Computed values

Experiment gives MnSe (NaCl type, Fm-3m) a band gap of 2.5 eV. Within DFT (r2SCAN), manganese selenide (MnSe) (#36) is found to have a calculated energy gap of 2.38 eV. Within PBEsol+D3(BJ), a nanosheet of indium monoselenide (InSe) (+2% biaxial strain in its plane) is found to have a calculated energy gap of 1.51 eV. Co₂BeGa intermetallic (#225) (on the lattice of Co2MnGa) was studied in DFT (PBEsol), where its calculated energy gap equals 0.00 eV. Within DFT (PBE), Cs₂Ba₂Cl₃Br₃ (#115) is found to have a calculated energy gap of 4.10 eV. beta-NaS (P63/mmc) (+1% biaxial strain in the (0001) plane) was studied in GW (G0W0 from PBE), where its calculated energy gap equals 3.01 eV. Within DFT (r2SCAN), GeZr2TiO8 (I-4) is found to have a calculated energy gap of 3.60 eV. A nanosheet of Ti₂Cl₃Br₃ was studied in PW91 (remark: doubtful: so small a gap may close between the k-points), where its calculated energy gap equals 0.06 eV. Within PBE+D3(BJ), copper indium oxide (CuInO₂) (#99) (at 12 GPa) is found to have a calculated energy gap of 0.00 eV. Within hybrid DFT (HSE06), HfSi₃O₈ (#156) is found to have a calculated energy gap of 6.05 eV. In experiments on GaAlO3 (alloy, R-3c), the band gap is 6.45 eV (film, XPS energy-loss onset). Within PBE0@PBE, GaAlO₃ (gallium aluminum oxide) (#167) is found to have a calculated energy gap of 5.48 eV. Within HSE06@PBE, Cd₂GaIn₃O₈ (cadmium gallium indium oxide) (#166) (on the lattice of Zn2GaIn3O8) is found to have a calculated energy gap of 2.88 eV. rubidium hexafluoroarsenate (RbAsF₆) (#148) was studied in GW (G0W0 from PBE), where its calculated energy gap equals 10.60 eV. Within HSE06@PBE, Hf₃ZrO₈ (hafnium zirconium oxide) (#115) (+1.5% uniaxial strain along [100]) is found to have a calculated energy gap of 6.30 eV. Within RPBE, a nanosheet of HfSnSe₂Te₂ (+1.5% biaxial strain in its plane) is found to have a calculated energy gap of 0.00 eV. Within LAK, HfTi₂SiO₈ (#10) is found to have a calculated energy gap of 2.26 eV. In experiments on TiSe2 (P-3m1), the band gap is 0.07 eV. Within GFN1-xTB (tight binding), titanium diselenide (TiSe₂) (#137) (remark: doubtful: it relaxed to a cell whose proportions differ from the given one's by over 8%) is found to have a calculated energy gap of 0.00 eV. RhCuAl₄ intermetallic (#65) was studied in vdW-DF-C09, where its calculated energy gap equals 0.00 eV. Experimentally, Cu2O (Pn-3m) has a band gap of 2.2 eV (cuprite). Within DFT (PBE), Cu2O (Pn-3m) is found to have a calculated energy gap of 0.58 eV. Within HSE06@PBE, rhombohedral perovskite potassium niobate (-2% uniaxial strain along [0001]) is found to have a calculated energy gap of 4.16 eV. NaC₈ (sodium carbide) (#70) was studied in DFT (PBE), where its calculated energy gap equals 0.00 eV. Within r2SCAN+rVV10, BaIn₂HfO₆ (barium indium hafnium oxide) (#123) is found to have a calculated energy gap of 1.37 eV. Within DFT (PBE), NbTaO₄ (niobium tantalum oxide) (#65) is found to have a calculated energy gap of 0.00 eV. When Cd0.5Zn0.5S0.5Se0.5 (wurtzite, P63mc) is measured, the band gap is 2.43 eV (film, 300 K, optical transmission). Within DFT (PBE), CdZnSSe (#156) (-2% biaxial strain in the (0001) plane) is found to have a calculated energy gap of 0.59 eV. ZrSnS₂Se₂ (#10) (+3% biaxial strain in the (100) plane) was studied in optB88-vdW, where its calculated energy gap equals 0.00 eV. Within DFT (r2SCAN), ReNi2Zn (Pmmm) (on the lattice of MnNi2Zn) is found to have a calculated energy gap of 0.00 eV. A nanosheet of aluminum phosphide (AlP) was studied in hybrid DFT (HSE06), where its calculated energy gap equals 3.22 eV. Within DFT (PBEsol), NbV₂WSi₈ (niobium vanadium tungsten silicide) (#47) is found to have a calculated energy gap of 0.00 eV. Within TPSS, PbAl₂HfO₆ (lead aluminum hafnium oxide) (#155) is found to have a calculated energy gap of 2.48 eV. Within GW (G0W0 from PBE), BiSbO₃ (#148) is found to have a calculated energy gap of 2.86 eV. SrYGaO₄ (strontium yttrium gallium oxide) (#107) was studied in HSE06@PBE, where its calculated energy gap equals 5.46 eV. In2TeSe (Cm) (-0.8% uniaxial strain along [100]) was studied in DFT (PBEsol), where its calculated energy gap equals 0.18 eV. K₅LiS₆ (potassium lithium sulfide) (#38) was studied in HSE06@PBE, where its calculated energy gap equals 2.41 eV.